Calculated properties

CsTlTiF6 (space group P312), on the lattice of CsTlZrF6 by DFT-r2SCAN → theoretical lowest direct bandgap 4.646 eV
monoclinic Zn3Mg3S2Te3Se (space group Cm, monoclinic), under uniaxial strain of +2% in the [010] direction, other dimensions fixed by rev-vdW-DF2 → theoretical lowest direct bandgap 1.422 eV
monoclinic Cu2SbAsS8 (space group C2, monoclinic) by DD-r²SCANH → theoretical lowest direct bandgap 1.845 eV
trigonal Ga4P3As (space group P3m1, trigonal) by DFT-HSE06 → theoretical lowest direct bandgap 1.821 eV
trigonal AuScS2 (space group P3m1, trigonal) by DFT (LDA) → theoretical lowest direct bandgap 1.002 eV
monoclinic Li2GeI4 (space group C2/m, monoclinic) by DFT-HSE06 → theoretical lowest direct bandgap 2.817 eV
orthorhombic BiSbO3 (space group Pna21, orthorhombic), uniaxial strain ∥ [100]: +3% by PBE0-1/3 → theoretical lowest direct bandgap 4.641 eV
tetragonal Al2GaN3 (space group I-4m2, tetragonal) by RS-DDH → theoretical lowest direct bandgap 4.931 eV; vs experiment: Al2GaN3 (alloy, P63mc): band gap = 4.87 eV (film, optical transmittance and reflectance)
cubic silver arsenide (space group Pm-3m, cubic) by DFT-HSE06 → theoretical lowest direct bandgap 2.145 eV
tetragonal ZrCdRb2O4 (space group I-4, tetragonal), constrained to the K2CdZrO4 lattice by DD-r²SCANH → theoretical lowest direct bandgap 6.325 eV
RbBiSTe (space group R3m) by TASK → theoretical lowest direct bandgap 2.354 eV
In2BNP2 (space group Cm), -2.25% uniaxial strain along [001] by HISS → theoretical lowest direct bandgap 1.253 eV, ΔE vs. the undeformed cell 3.739 meV per atom, σ_uniaxial (tensile > 0) -3.133 GPa
trigonal V2LiNaS4 (space group P-3m1, trigonal), constrained to the NaLiTa2S4 lattice by DFT-HSE06 → theoretical lowest direct bandgap 0.662 eV
trigonal mercury telluride (space group P3221, trigonal), +2% biaxial strain in (11-20), no Poisson relaxation by DFT-HSE06 → theoretical lowest direct bandgap 1.675 eV, ΔE vs. the undeformed cell 1.421 meV per atom, mean in-plane normal stress in the tension-positive convention 0.366 GPa; vs experiment: unstrained HgTe (F-43m): band gap = 0.0 eV (300 K)
triclinic CdZnMgO3 (space group P1, triclinic) by DFT-HSE06 → theoretical lowest direct bandgap 2.500 eV
orthorhombic AlInSc2N4 (space group Cmmm, orthorhombic), -3% biaxial strain in (100), no Poisson relaxation by DFT-HSE06 → theoretical lowest direct bandgap 1.880 eV
tetragonal Mg2Rb2PSb (space group P4mm, tetragonal) by GW (G₀W₀@HSE06) → theoretical lowest direct bandgap 2.378 eV
tetragonal Zn4MgSe5 (space group I-4m2, tetragonal), -4.5% isotropic strain within the (001) plane by HISS → theoretical lowest direct bandgap 3.066 eV
orthorhombic CdCu2GeS2Te2 (space group Fmm2, orthorhombic) by TM (remark: doubtful: the gap is so narrow that the bands may be crossed or inverted) → theoretical lowest direct bandgap 0.106 eV
monoclinic SrGe5Te6 (space group C2/m, monoclinic) by DFT-HSE06 → theoretical lowest direct bandgap 1.177 eV
tetragonal beryllium selenide (space group P42/mnm, tetragonal) by PBEsol+D3(BJ) → theoretical lowest direct bandgap 3.298 eV; vs experiment: BeSe (zincblende, F-43m): smallest direct gap = 5.5 eV (direct gap at zone centre)
orthorhombic SnSi5C6 (space group C222, orthorhombic) by DFT-HSE06 → theoretical lowest direct bandgap 2.356 eV
CsPN2 (space group Fd-3m) by DFT-HSE06 → theoretical lowest direct bandgap 4.237 eV
half-Heusler PdZrGe by AM05 → theoretical lowest direct bandgap 1.237 eV